DFT results

With r2SCAN+rVV10, we obtain for Sr₄SCl₆ (space group No. 137) an atomic volume of 29.8 Å³/atom.

Calculations on silver cadmium bromide (AgCdBr₄) (space group No. 10) with r2SCAN+rVV10 yield an atomic volume of 28.0 Å³/atom.

With DFT-r2SCAN, we obtain for Ce₂O(CN₂)₂ (space group No. 15) an atomic volume of 13.5 Å³/atom.

With DFT-r2SCAN, we obtain for lanthanum palladium arsenide (La₃Pd₄As₄) (space group No. 71) an atomic volume of 21.3 Å³/atom.

Calculations on cerium rhodium silicide (Ce₂RhSi₃) (space group No. 191) with DFT-r2SCAN yield an atomic volume of 20.5 Å³/atom. Experimentally, Ce2RhSi3 (P-62c) has a volume of 20.79 Å³/atom (diffraction).

Calculations on sodium dysprosium plutonium oxide (Na₂DyPuO₆) (space group No. 146) with DFT-r2SCAN yield an atomic volume of 13.8 Å³/atom.

With DFT-r2SCAN, we obtain for intermetallic Ti₃Ir₄Al₈ (space group No. 225) an atomic volume of 14.8 Å³/atom.

With r2SCAN+rVV10, we obtain for La4SnPSe2 (space group P2/m) an atomic volume of 30.0 Å³/atom.